trigonal Ag<sub>2</sub>ZnY<sub>3</sub> in P-3m1 was studied in GGA-PBEsol, where its E<sub>form</sub> equals -0.36 eV/atom.
Within r²SCAN, a neutral Al vacancy (9-fold site) in CoAl5 in I4/mcm (24-atom cell) is found to have a density of electronic states g(E) within roughly 0.4 eV on either side of the Fermi level of 0.331 states/eV per atom.
Within r2SCAN+D3(BJ), Al3GaS4F4 in P3m1 is found to have an electron effective mass m* of 0.37 mₑ.
Within HSE, Cr<sub>Cd</sub> in rhombohedral cadmium cyanamide in R-3m (1 in 8) is found to have a computed largest energy gap near the Fermi level of 2.325 eV, a computed energy of the lowest unoccupied state relative to the highest occupied state of 0.000 eV, a total magnetic moment per cell of 4 μ_B and a maximum local spin moment of 3.652 μ_B.
A freestanding sheet of rhombohedral Mo<sub>2</sub>VTaO<sub>11</sub> in R3m (1 layer) was studied in r2SCAN+D3(BJ), where its cleavage energy E<sub>cl</sub> equals 0.56 J m-2.
Within GGA-PBEsol, Nb<sub>Zr</sub> in cubic AgAuZrMg in F-43m (1 in 8) is found to have a substitution energy of 1.40 eV.
cubic InZn<sub>4</sub>Ag in F-43m was studied in HSE (remark: doubtful), where its density of electronic states g(E) within roughly 0.4 eV on either side of the Fermi level equals 0.300 states/eV per atom.
Within r²SCAN, Ge<sub>In</sub> in tetragonal Al<sub>4</sub>InAu<sub>3</sub>Ca<sub>2</sub> in P-4m2 (1 in 4) is found to have a density of electronic states g(E) within roughly 0.4 eV on either side of the Fermi level of 0.371 states/eV per atom.
Within r²SCAN, a neutral Cu-on-Ga antisite in Ta4CuGa in P4/mcc (24-atom cell, from the pure elements) is found to have a formation enthalpy of 0.93 eV.
Within GGA-PBEsol, S<sub>Cl</sub> (2-fold site) in tetragonal IrNaK<sub>2</sub>Cl<sub>6</sub> in I4/m (1 in 18) is found to have a substitution energy of 1.98 eV.
Within GGA-PBEsol, the (110) surface of tetragonal ZnHgTe<sub>2</sub> in I-42d (13.4 Å film) is found to have a CBM depth below vacuum of 4.12 eV.
Within SCAN, trigonal Au<sub>6</sub>CdMg<sub>9</sub> in P-31m (far pair) is found to have a density of electronic states g(E) within roughly 0.4 eV on either side of the Fermi level of 0.314 states/eV per atom.
rhombohedral Cd<sub>2</sub>Mg<sub>2</sub>S<sub>3</sub>Se in R3m was studied in r²SCAN, where its lattice constant a equals 4.124 angstrom and its length of lattice vector c equals 40.49 angstrom.
Within AM05, Rh substituting for Co (site 2 of 2) in LaYCo4 in Pmmm (1 in 16) (remark: doubtful: it includes the strain energy of another functional's geometry) is found to have a substitution energy of -0.67 eV.
Within r²SCAN, a neutral Mg vacancy in Mg3Y3PtCuZn in P3 (27-atom cell) is found to have a density of electronic states g(E) within roughly 0.4 eV on either side of the Fermi level of 0.750 states/eV per atom.
V<sub>I</sub><sup>0</sup> in triclinic AgC<sub>4</sub>NH<sub>3</sub>I in P-1 (60-atom cell) was studied in r2SCANh, where its computed largest energy gap near the Fermi level equals 2.364 eV, its total magnetic moment per cell equals 1 μ_B and its maximum local spin moment equals 0.066 μ_B. In the lab, undoped AgC4NH3I (P-1) shows an optical gap of 2.92 eV (powder, diffuse reflectance).
N substituting for O (site 2 of 3) in BaV2O6 in C2/m (1 in 36) was studied in CAM-B3LYP, where its computed energy of the lowest unoccupied state relative to the highest occupied state equals 5.892 eV, its total magnetic moment per cell equals 1 μ_B and its maximum local spin moment equals 0.595 μ_B.
triclinic Y<sub>4</sub>SeS<sub>7</sub> in P1 was studied in GGA-PBEsol, where its E<sub>form</sub> equals -1.78 eV/atom.
The (110) surface of inverse Heusler CoFe<sub>2</sub>Ge (8.0 Å film) was studied in r²SCAN, where its surface energy equals 1.85 J m-2.
V<sub>Hg</sub><sup>0</sup> in rhombohedral HgSrO<sub>2</sub> in R-3m (28-atom cell, from the pure elements) was studied in MACE-MPA-0+D3(BJ) (machine-learned potential), where its formation enthalpy equals 3.06 eV.
Within r²SCAN, Cd<sub>Ga</sub> in SC16 gallium arsenide in Pa-3 (1 in 16) is found to have a lattice constant a of 6.981 angstrom, a mean dopant–neighbour distance over the 4 closest atoms of 2.638 angstrom and a ΔV/V (per-atom volumes) of 0.829 %.
V<sub>Ba</sub><sup>0</sup> in tetragonal FeLa<sub>2</sub>BaS<sub>5</sub> in I4/mcm (36-atom cell, from the pure elements) was studied in GGA-PBEsol (remark: doubtful: it relaxed to a cell whose proportions differ from the given one's by over 8%), where its formation enthalpy equals 5.38 eV.
Fe substituting for Co in PdCoGe in P-62m (1 in 9) was studied in SOGGA (remark: not the ground state; doubtful: it includes the strain energy of another functional's geometry), where its substitution energy equals 0.18 eV.
Within HSE, Se<sub>O</sub> in layered lithium niobite (6.25% Se) is found to have a lattice constant a of 2.926 angstrom, a length of lattice vector c of 11.02 angstrom, a mean dopant–neighbour distance over the 6 closest atoms of 2.440 angstrom and a ΔV/V (per-atom volumes) of 8.406 %.
In<sub>Hf</sub> in tetragonal Hf<sub>2</sub>Ge in I4/mcm (1 in 16) was studied in r²SCAN, where its density of electronic states g(E) within roughly 0.4 eV on either side of the Fermi level equals 0.448 states/eV per atom.
Pb substituting for Ti in gamma-TiAl in P4/mmm (1 in 16) was studied in HISS, where its density of electronic states g(E) within roughly 0.4 eV on either side of the Fermi level equals 0.474 states/eV per atom.
Within TASK, K2PdZnCdCl8 in Cm (remark: doubtful) is found to have a hole effective mass m<sub>h</sub>* harmonically averaged over directions of 5.043 mₑ.
Within revTPSS, the (010) surface of orthorhombic GaAl<sub>2</sub>PAs<sub>2</sub> in Imm2 (11.9 Å film) is found to have a CBM depth below vacuum of 4.21 eV.
Within HSE, monoclinic RbCs<sub>2</sub>I<sub>3</sub>Br<sub>6</sub> in C2/m is found to have an E<sub>mix</sub> (ref. CsIBr<sub>2</sub> and RbIBr<sub>2</sub>, both R-3m) of 0.337 meV/atom.
V<sub>Na</sub><sup>0</sup> in monoclinic sodium permanganate in P2<sub>1</sub>/c (24-atom cell) was studied in MS-B86bl, where its computed largest energy gap near the Fermi level equals 1.265 eV and its computed energy of the lowest unoccupied state relative to the highest occupied state equals 0.377 eV.
The (010) surface of monoclinic Pt<sub>6</sub>Rh<sub>2</sub>Ru in C2/m (5.8 Å film) was studied in r2SCAN+SOC, where its density of electronic states g(E) within roughly 0.2 eV on either side of the Fermi level equals 1.559 states/eV per atom.
Within r²SCAN, C substituting for O (5-fold site) in Ti4O5 in I4/m (1 in 20) is found to have a lattice constant a of 6.609 angstrom, a length of lattice vector c of 4.142 angstrom, a mean dopant–neighbour distance over the 5 closest atoms of 2.035 angstrom and a ΔV/V (per-atom volumes) of 0.369 %.